crystal; space group; system; theory; result; expt.
ReTi₂W; Fm-3m, #225; -; GGA-PBEsol; "density 12.86 g cm⁻³; energy relative to competing phases 119 meV/atom; electronic DOS g(E_F) 1.37 per eV per atom"; -
HgO₃Ti; R-3, #148; (10-17) slab; r²SCAN; surface formation energy 0.61 J/m2; -
AgInMg₂Se₄; Cm, #8; -; HSE; calculated bandgap 1.16 eV; -
ReB2-type B₂W; P6₃/mmc, #194; -; r²SCAN; "root-mean-square Fermi speed ⟨v_F²⟩^(1/2) 6.56 10⁵ m/s; Drude plasma frequency for E ∥ a 2.93 eV; b-axis plasma frequency 2.93 eV; plasma frequency for light polarized along c 4.42 eV"; -
SSc; P6₃/mmc, #194; -; r²SCAN; mean atomic volume 17.7 A^3/atom; SSc (Fm-3m): volume = 17.23 Å³/atom (diffraction)
Be₄CuNi₃; Im-3m, #229; -; r²SCAN; "electrical resistivity due to phonon scattering at 300 K in the direction of highest conductivity, calculated with r²SCAN 8.46 μΩ cm; maximum-to-minimum directional resistivity ratio from the r²SCAN functional 1.00; ρ_ph(77 K) from Ziman's formula with r2SCAN 0.87 μΩ cm; phonon-limited temperature coefficient of resistivity α (r2SCAN, 300 K) 0.419 % per K; electron mean free time in the Drude model at 300 K 17.4 fs; r2SCAN plasma frequency 5.77 eV"; -
MnV5Cl12; C2/m; -; r2SCAN+U+rVV10; "maximum on-site magnetic moment 4.47 μ_B; saturation magnetic polarisation J_s 0.00 T; E(lowest non-FM order) − E(FM) -24 meV per magnetic atom"; -
NaNbSiO5; Pna21; -; r²SCAN; E_form -2.81 eV per atom; -
As₂S₃; P-3m1, #164; -; HSE; calculated min. direct gap 1.35 eV; As2S3 (phase not stated): smallest direct gap = 2.8 eV (single crystal, absorption)
Mg₂Ni₃O₈; P6₃mc, #186; -; r2SCAN+U; E_form -1.42 eV per atom; -
C₅MgSi₅; P3m1, #156; -; TASK; calculated TASK band gap indirectness (E_dir − E_g) 2.04 eV; -
BaHfLa₇O₂₄Y₇; P1, #1; -; HSE; calculated bandgap 6.21 eV; -
MoTe₄W; P-6m2, #187; carriers: holes; a model fitted to full electron-phonon transport (PBEsol, on bands fitted to HSE06's, with spin-orbit coupling); p-type PF_max (averaged over directions, model fitted to full electron-phonon matrix elements) 46 μW/(cm K²); -
B₂O₅Si; C2, #5; temperature: 300; HSE; "lattice thermal conductivity along the most conductive direction at 300 K from the Boltzmann transport equation with HSE06 48.05 W/(m·K); direction-averaged LTC in the isotopically pure limit at 300 K (phonon BTE at the HSE06 level) 38.31 W/(m·K); 4-phonon scattering normalised by total scattering for heat-transporting modes at 300 K (phonon Boltzmann equation, HSE06 hybrid DFT) 6.9 %; Λ_50 at 300 K (phonon BTE, HSE06) 134.5 nm; HSE06 lattice thermal conductivity in the a direction at 300 K from the phonon BTE 39.41 W/(m·K); bb component of the lattice thermal conductivity tensor at 300 K (BTE with HSE06 force constants) 26.66 W/(m·K)"; -
Ra4Re6O19; I23; -; r²SCAN; mean atomic volume 14.7 A^3/atom; -
Cu₂SiTe₃; Cmc2₁, #36; -; HSE; E_form -0.19 eV per atom; -